Simulation summary

compound, symmetry, lab value, functional, remark, mean atomic volume [A^3/atom]
L12 ScPt3, Pm-3m, volume = 15.45 Å³/atom (diffraction), revPBE+D3, -, 15
body-centered cubic Nb, -, volume = 18.07 Å³/atom (diffraction), revPBE+D3, -, 17
alpha-CaSiN2, -, "volume = 12.11 Å³/atom (150 K, diffraction)", optB88-vdW, -, 12
Fe2MnSi, Fm-3m, volume = 10.92 Å³/atom (diffraction), rev-vdW-DF2, -, 11
D8m Mo5Si3, -, volume = 14.17 Å³/atom (diffraction), DFT-PBEsol, -, 14
CsCl-type ScAg, -, volume = 19.86 Å³/atom (diffraction), "PET-OMATPES (a learned potential that was trained on r²SCAN), at its own relaxed structure and not DFT's", -, 20
Ti2AlC MAX phase, -, -, optB86b-vdW, -, 14
Ba2CuTeO6, C2/m, Ba2CuTeO6 (I4/m): volume = 13.50 Å³/atom (diffraction), BLYP, it relaxed far from the starting structure, 16